{"compound": "calcite-type zinc(II) carbonate", "system": "pressure: 5 GPa", "method": "PBEsol", "remark": "without LO-TO splitting", "top optical phonon [cm-1]": 1430, "measured": "ZnCO3 (R-3c) at ambient pressure: highest zone-centre phonon 1408 cm⁻¹ (powder, Raman)"}
{"compound": "wurtzite AlN", "space_group": "P63mc", "system": "at 4.5 GPa", "method": "GW (G₀W₀@PBE)", "theoretical smallest direct gap [eV]": 5.860, "measured": "AlN (adamantine, P63mc) at ambient pressure: band gap 6.2 eV (300 K)"}
{"compound": "3C-SiC", "space_group": "F-43m", "system": "at 10 GPa", "method": "GFN1-xTB (tight binding)", "hole mass (harmonic mean over directions) [m_e]": 0.730, "measured": "SiC (3C, F-43m) at ambient pressure: hole mass 0.45 m_e"}
{"compound": "NbCo2Al", "space_group": "P4/mmm", "method": "PBEsol", "bulk modulus [GPa]": 211}
{"compound": "HfZrNb2N4", "space_group": "Cmmm", "method": "PBEsol", "energy of formation [eV/atom]": -1.53}
{"compound": "HfTa3C4", "space_group": "P4/mmm", "method": "r²SCAN", "energy of formation [eV/atom]": -0.84}
{"compound": "ZrInN2", "space_group": "P4/mmm", "system": "(1,1) superlattice", "method": "MACE-MPA-0 (machine-learned potential)", "shear modulus (Hill average) [GPa]": 71.78, "Young's modulus (Hill average) [GPa]": 189.2, "Poisson's ratio (Hill average)": 0.318, "longitudinal speed of sound in a polycrystal [km/s]": 5.950, "transverse speed of sound in a polycrystal [km/s]": 3.072, "elastic Debye temperature [K]": 438.0}
{"compound": "TlSbTe2", "space_group": "R-3m", "method": "PET-OMAD-S (machine-learned potential)", "shear modulus (Hill average) [GPa]": 17.69, "Young's modulus (Hill average) [GPa]": 45.15, "elastic constant C11 [GPa]": 62.66, "elastic constant C12 [GPa]": 19.47, "elastic constant C13 [GPa]": 26.05, "elastic constant C33 [GPa]": 38.88}
{"compound": "hexagonal Li3P", "space_group": "P63/mmc", "method": "r²SCAN", "volume [Å³/atom]": 14.5, "measured": "volume 14.63 Å³/atom (167 K, diffraction)"}
{"compound": "hcp Y", "space_group": "P63/mmc", "system": "+1.5% biaxial strain in the (11-20) plane, other dimensions held", "method": "PBE", "density of states within about 0.2 eV of the Fermi level [states/eV per atom]": 2.029, "mean Fermi velocity [10⁵ m/s]": 2.536, "energy relative to the unstrained cell [meV/atom]": 5.114, "mean in-plane stress, positive in tension [GPa]": 1.436}
{"compound": "WNbC2", "space_group": "Pmm2", "system": "on the lattice of WVC2", "method": "PBEsol", "phonon-limited resistivity at 300 K [μΩ cm]": 15.1}
{"compound": "Al3P2N", "space_group": "Imm2", "method": "PET-MAD-S 1.6 (machine-learned potential)", "lowest optical phonon at the zone centre (negative if imaginary) [cm⁻¹]": 169.0, "mean lattice thermal conductivity at 300 K [W/(m K)]": 55.72, "mean lattice thermal conductivity at 300 K with a single isotope of each element [W/(m K)]": 55.72}